Simulation summary

## Hf2OsBeB (space group Pmc21)
a learned potential, harmonic, on a structure that the potential relaxed and DFT didn't results
lowest Γ-point optical phonon frequency from a machine-learned potential (negative if imaginary): 88 cm^-1
ω_max(Γ) (MLIP, no LO-TO splitting): 629 cm^-1
lowest cell-doubling zone-boundary phonon frequency (MLIP, imaginary modes shown as negative): 79 cm^-1
frequency of the most unstable phonon mode with a machine-learned interatomic potential (negative, or 0 if all modes are stable): 0 cm^-1
maximum phonon frequency (machine-learning potential): 636 cm^-1
average phonon frequency from a machine-learning interatomic potential: 299 cm^-1

## Na3Li2Cu3Ti4O12 (space group C2/m)
a learned potential, harmonic, on a structure that the potential relaxed and DFT didn't results
lowest Γ-point optical phonon frequency from a machine-learned potential (negative if imaginary): 58 cm^-1
ω_max(Γ) (MLIP, no LO-TO splitting): 779 cm^-1
lowest cell-doubling zone-boundary phonon frequency (MLIP, imaginary modes shown as negative): 33 cm^-1
frequency of the most unstable phonon mode with a machine-learned interatomic potential (negative, or 0 if all modes are stable): 0 cm^-1
maximum phonon frequency (machine-learning potential): 810 cm^-1
average phonon frequency from a machine-learning interatomic potential: 354 cm^-1

## Li3SrN3 (space group Imm2)
a learned potential, harmonic, on a structure that the potential relaxed and DFT didn't results
lowest Γ-point optical phonon frequency from a machine-learned potential (negative if imaginary): -135 cm^-1
ω_max(Γ) (MLIP, no LO-TO splitting): 1416 cm^-1
lowest cell-doubling zone-boundary phonon frequency (MLIP, imaginary modes shown as negative): -138 cm^-1
frequency of the most unstable phonon mode with a machine-learned interatomic potential (negative, or 0 if all modes are stable): -138 cm^-1
maximum phonon frequency (machine-learning potential): 1416 cm^-1

## V4W5O25 (space group I4/m)
a learned potential, harmonic, on a structure that the potential relaxed and DFT didn't results
lowest Γ-point optical phonon frequency from a machine-learned potential (negative if imaginary): -266 cm^-1
ω_max(Γ) (MLIP, no LO-TO splitting): 1068 cm^-1
lowest cell-doubling zone-boundary phonon frequency (MLIP, imaginary modes shown as negative): -266 cm^-1
frequency of the most unstable phonon mode with a machine-learned interatomic potential (negative, or 0 if all modes are stable): -266 cm^-1
maximum phonon frequency (machine-learning potential): 1070 cm^-1

## AgCdBeInTe4 (space group Pc)
a learned potential, harmonic, on a structure that the potential relaxed and DFT didn't results
lowest Γ-point optical phonon frequency from a machine-learned potential (negative if imaginary): 29 cm^-1
ω_max(Γ) (MLIP, no LO-TO splitting): 468 cm^-1
lowest cell-doubling zone-boundary phonon frequency (MLIP, imaginary modes shown as negative): 25 cm^-1
frequency of the most unstable phonon mode with a machine-learned interatomic potential (negative, or 0 if all modes are stable): 0 cm^-1
maximum phonon frequency (machine-learning potential): 476 cm^-1
average phonon frequency from a machine-learning interatomic potential: 148 cm^-1

## rock-salt HfN (space group Fm-3m)
a learned potential, harmonic, on a structure that the potential relaxed and DFT didn't results
lowest Γ-point optical phonon frequency from a machine-learned potential (negative if imaginary): 526 cm^-1
ω_max(Γ) (MLIP, no LO-TO splitting): 526 cm^-1
lowest cell-doubling zone-boundary phonon frequency (MLIP, imaginary modes shown as negative): 126 cm^-1
frequency of the most unstable phonon mode with a machine-learned interatomic potential (negative, or 0 if all modes are stable): 0 cm^-1
maximum phonon frequency (machine-learning potential): 554 cm^-1
average phonon frequency from a machine-learning interatomic potential: 327 cm^-1

## SiO2 (space group I41/a)
a learned potential, harmonic, on a structure that the potential relaxed and DFT didn't results
lowest Γ-point optical phonon frequency from a machine-learned potential (negative if imaginary): -16 cm^-1
ω_max(Γ) (MLIP, no LO-TO splitting): 1249 cm^-1
lowest cell-doubling zone-boundary phonon frequency (MLIP, imaginary modes shown as negative): -38 cm^-1
frequency of the most unstable phonon mode with a machine-learned interatomic potential (negative, or 0 if all modes are stable): -38 cm^-1
maximum phonon frequency (machine-learning potential): 1313 cm^-1
experiment: SiO2 (rutile (stishovite), P42/mnm): highest zone-centre phonon 967 cm⁻¹ (Raman scattering)

## Ca3P2F4 (space group Pmm2)
a learned potential, harmonic, on a structure that the potential relaxed and DFT didn't results
lowest Γ-point optical phonon frequency from a machine-learned potential (negative if imaginary): 100 cm^-1
ω_max(Γ) (MLIP, no LO-TO splitting): 435 cm^-1
lowest cell-doubling zone-boundary phonon frequency (MLIP, imaginary modes shown as negative): 49 cm^-1
frequency of the most unstable phonon mode with a machine-learned interatomic potential (negative, or 0 if all modes are stable): 0 cm^-1
maximum phonon frequency (machine-learning potential): 438 cm^-1
average phonon frequency from a machine-learning interatomic potential: 253 cm^-1

## TiV2O7 (space group R-3)
a learned potential, harmonic, on a structure that the potential relaxed and DFT didn't results
lowest Γ-point optical phonon frequency from a machine-learned potential (negative if imaginary): -68 cm^-1
ω_max(Γ) (MLIP, no LO-TO splitting): 1071 cm^-1
frequency of the most unstable phonon mode with a machine-learned interatomic potential (negative, or 0 if all modes are stable): -68 cm^-1
maximum phonon frequency (machine-learning potential): 1071 cm^-1

## PdS (space group P63/mmc)
a learned potential, harmonic, on a structure that the potential relaxed and DFT didn't results
lowest Γ-point optical phonon frequency from a machine-learned potential (negative if imaginary): 103 cm^-1
ω_max(Γ) (MLIP, no LO-TO splitting): 238 cm^-1
lowest cell-doubling zone-boundary phonon frequency (MLIP, imaginary modes shown as negative): 48 cm^-1
frequency of the most unstable phonon mode with a machine-learned interatomic potential (negative, or 0 if all modes are stable): -35 cm^-1
maximum phonon frequency (machine-learning potential): 293 cm^-1
experiment: PdS (tetragonal PdS, P42/m): highest zone-centre phonon 400.1 cm⁻¹ (ceramic, 10 K, Raman scattering)

## Ta5CuGe3 (space group P63/mcm), element: Ge
a learned potential, harmonic, on a structure that the potential relaxed and DFT didn't results
lowest Γ-point optical phonon frequency from a machine-learned potential (negative if imaginary): 68 cm^-1
ω_max(Γ) (MLIP, no LO-TO splitting): 255 cm^-1
lowest cell-doubling zone-boundary phonon frequency (MLIP, imaginary modes shown as negative): 52 cm^-1
frequency of the most unstable phonon mode with a machine-learned interatomic potential (negative, or 0 if all modes are stable): 0 cm^-1
maximum phonon frequency (machine-learning potential): 259 cm^-1
average phonon frequency from a machine-learning interatomic potential: 162 cm^-1

## YTiSbO6 (space group P312)
a learned potential, harmonic, on a structure that the potential relaxed and DFT didn't results
lowest Γ-point optical phonon frequency from a machine-learned potential (negative if imaginary): 112 cm^-1
ω_max(Γ) (MLIP, no LO-TO splitting): 707 cm^-1
lowest cell-doubling zone-boundary phonon frequency (MLIP, imaginary modes shown as negative): 55 cm^-1
frequency of the most unstable phonon mode with a machine-learned interatomic potential (negative, or 0 if all modes are stable): 0 cm^-1
maximum phonon frequency (machine-learning potential): 814 cm^-1
average phonon frequency from a machine-learning interatomic potential: 391 cm^-1